Simulation summary

HoRh₂Ge₂ (holmium rhodium germanide) in I4/mmm was studied in DFT (r2SCAN), where its average volume per atom equals 17.3 Å³ per atom.

CaScPd₂ intermetallic in Fm-3m was studied in DFT (PBE), where its average volume per atom equals 19.8 Å³ per atom.

Within DFT (r2SCAN), Cu₅Ge₄Li₃O₁₂ in P2/m is found to have an average volume per atom of 10.4 Å³ per atom.

ditellurium bromide (Te₂Br) in P4/nmm was studied in r2SCAN+rVV10, where its average volume per atom equals 34.2 Å³ per atom. Experimentally, Te2Br (Pnma) has a volume of 31.98 Å³/atom (diffraction).

Ba₄Ge₄H in P2₁/m was studied in r2SCAN+rVV10, where its average volume per atom equals 29.4 Å³ per atom.

Within DFT (PBE), CsBa₂PtAu₂ intermetallic in Cmcm is found to have an average volume per atom of 35.1 Å³ per atom.

ScNi₃ intermetallic in Pm-3m was studied in BEEF-vdW, where its average volume per atom equals 13.0 Å³ per atom.

LuAcAg2 in Fm-3m was studied in DFT (r2SCAN), where its average volume per atom equals 26.8 Å³ per atom.

Within DFT (r2SCAN), SmIr₂B₂ (samarium iridium boride) in Fddd is found to have an average volume per atom of 14.8 Å³ per atom.

Within DFT (r2SCAN), Er₂Rh₂ZnGa₃ intermetallic in Cm is found to have an average volume per atom of 17.6 Å³ per atom.

LuMgHfN3 in Imm2 was studied in DFT (r2SCAN), where its average volume per atom equals 11.9 Å³ per atom.

CaBeZnAs₂ (calcium beryllium zinc arsenide) in P2/m was studied in r2SCAN+rVV10, where its average volume per atom equals 19.1 Å³ per atom.